{"formula": "Pb₂SO₅", "sg": "C2/m", "lab value": "formation enthalpy -1182 kJ/mol (lanarkite, 298 K)", "xc": "SCAN", "formation energy [eV atom⁻¹]": -1.60}
{"formula": "ordered Sn₀.₂Si₀.₈C", "sg": "R3m", "case": "+3% biaxial strain in (0001), no Poisson relaxation", "xc": "HSE", "calculated bandgap energy [eV]": 1.83}
{"formula": "MgCd₂S₂Se", "sg": "P3m1", "case": "at a pressure of 2 GPa", "xc": "GGA-PBE", "unit-cell parameter a [Å]": 4.150, "c [Å]": 10.20, "density [g/cc]": 4.280, "average nearest-neighbor distance [Å]": 2.524, "Cd-site bond length averaged over the 4 nearest neighbours [Å]": 2.568}
{"formula": "Ca₂CuBiO₄", "sg": "P4/mmm", "xc": "MACE-MPA-0 (machine-learned potential)", "remark": "without LO-TO splitting", "maximum zone-center phonon frequency (no LO-TO splitting) [cm^-1]": 517}
{"formula": "Sr₂AlNbO₆ (strontium aluminum niobate)", "sg": "P4/mmm", "case": "under biaxial strain of +0.8% in the (001) plane", "xc": "PBE0@PBE", "calculated smallest valence-to-conduction band gap at the same k-point [eV]": 3.761}
{"formula": "InYAl₂N₄", "sg": "P4̄2m", "xc": "GGA-PBE", "hole effective mass mh* harmonically averaged over directions [m_0]": 1.391, "VRH shear modulus G [GPa]": 56.65, "Hill Young's modulus EH [GPa]": 150.5, "C11 [GPa]": 190.2, "C12 [GPa]": 120.4}
{"formula": "BaI2", "sg": "P-62m", "xc": "r²SCAN", "calculated bandgap energy [eV]": 3.37}
{"formula": "PtPbSi", "sg": "F4̄3m", "xc": "r²SCAN", "density [g/cc]": 11.26, "average nearest-neighbor distance [Å]": 2.742, "unit-cell parameter a [Å]": 6.332, "Pb-site bond length averaged over the 4 nearest neighbours [Å]": 2.742}
{"formula": "VNb₂TaO₈", "sg": "Cmm2", "case": "under biaxial strain of -1% in the (001) plane", "xc": "r²SCAN", "net spin moment [μB per atom]": 0.33}
{"formula": "Sr₂F₃Cl", "sg": "R3m", "case": "at a pressure of 2 GPa", "xc": "MACE-MPA-0 (machine-learned potential)", "atomic volume [Å³ per atom]": 19.7}
{"formula": "Cd₂HgTe₃", "sg": "I4̄m2", "case": "-2.4% biaxial strain in (001), no Poisson relaxation", "xc": "r²SCAN", "remark": "without LO-TO splitting", "maximum zone-center phonon frequency (no LO-TO splitting) [cm^-1]": 159}
{"formula": "InAlZnO4", "sg": "R3m", "xc": "LDA", "formation energy [eV atom⁻¹]": -2.41}
{"formula": "CdMnC₂O₆", "sg": "R3̄", "xc": "r²SCAN", "largest local magnetic moment (spin contribution) [Bohr magnetons]": 4.590}
{"formula": "ordered Ga₀.₅Al₀.₅N", "sg": "Cm", "xc": "vdW-DF-cx", "calculated smallest valence-to-conduction band gap at the same k-point [eV]": 2.723}
{"formula": "ordered HgSe₀.₄Te₀.₆", "sg": "Cm", "xc": "SevenNet-0 (machine-learned potential)", "atomic volume [Å³ per atom]": 34.5}
{"formula": "ordered In₀.₅Ga₀.₅N", "sg": "I4̄2d", "lab value": "In0.5Ga0.5N (alloy, wurtzite, P63mc): band gap 1.75 eV (film, 295 K, optical absorption)", "xc": "HSE", "calculated bandgap energy [eV]": 1.50}